cubic La3Sn (space group Pm-3m) | r2SCAN (remark: the magnetic order is undecided) | site magnetic moment (max.): 0.18 μB | saturation magnetic polarisation Js: 0.08 T | magnitude of the spin polarisation of the Fermi-level density of states: 8 % | ferromagnetic stabilization energy relative to the lowest competing magnetic order: 1 meV per magnetic atom
orthorhombic SrNbO3 (space group Pnma), (001) facet | r2SCAN | work function Φ: 2.74 eV
orthorhombic Rh2Pt (space group Pnma) | r2SCAN | density: 15.59 g/cc | formation energy ΔEcp relative to the most competing phases: 3 meV per atom | cohesive energy: 5.54 eV per atom | electronic DOS g(EF): 1.51 per eV per atom
monoclinic hafnium titanate (space group P2/c) | r2SCAN+U | enthalpy of formation: -3.58 eV per atom [experiment: HfTiO4 (orthorhombic alpha-PbO2 type, disordered, Pbcn): formation enthalpy = -2034 kJ/mol (powder, 298 K, oxide-melt solution calorimetry with tabulated oxide enthalpies)]
orthorhombic Sr2Al2O5 (space group Ima2), interstitial Be atom (Be_i) | the study of a defect (r2SCAN, against HSE06's band edges) | formation energy of the defect with the Fermi level at mid-gap, under growth conditions that favour it: 0.14 eV | ΔEf of the interstitial (EF at mid-gap, μ of the pure element): -0.63 eV
triclinic calcium carbonate (space group P-1) | an estimate of Ce³⁺'s light (r2SCAN+U ΔSCF and a learned potential's force constants, scaled to measurement) | estimated Eem (Ce³⁺, 5d→4f): 3.40 eV
Ti2Si2O7 (space group C2/m), neutral O vacancy | r2SCAN+U | total magnetic moment difference (cell with one vacancy minus perfect cell): 0.00 μB
orthorhombic YAl2N3 (space group Cmc21) | HSE06 | theoretical direct band gap: 3.55 eV | theoretical fundamental gap including spin–orbit effects: 3.38 eV
tetragonal Sc2Mg2Ag (space group I4/mmm), neutral Sc monovacancy (VSc) | r2SCAN | total magnetic moment difference (cell with one vacancy minus perfect cell): 0.00 μB
BiNbO4 (space group Pnna) | r2SCAN | self-trapped hole level depth: 1.36 eV | self-trapping energy for holes: 0.332 eV
cubic Ti8CN7 (space group Fm-3m), (100) facet | r2SCAN | NH3 adsorption energy ΔE_ads in the molecular state from r2SCAN: -0.70 eV
orthorhombic Si4Se3S (space group Pmn21), (110) facet | r2SCAN (remark: perhaps lowered by a distortion) | surface formation energy: 0.08 J/m^2
Rh3Te4 (space group C2/m) | r2SCAN+rVV10 | magnetization M: 0.00 μB/atom
monoclinic CaY2Te4 (space group P2/m) | HSE06 | enthalpy of formation: -1.72 eV per atom
ν-DyBO3 (space group P-1), interstitial H | the study of a defect (r2SCAN, against HSE06's band edges) | formation energy of the defect with the Fermi level at mid-gap, under growth conditions that favour it: 1.28 eV
orthorhombic Sr2Pt3Ga5 (space group Ibam), neutral Ga monovacancy (VGa) | r2SCAN | total magnetic moment difference (cell with one vacancy minus perfect cell): 0.00 μB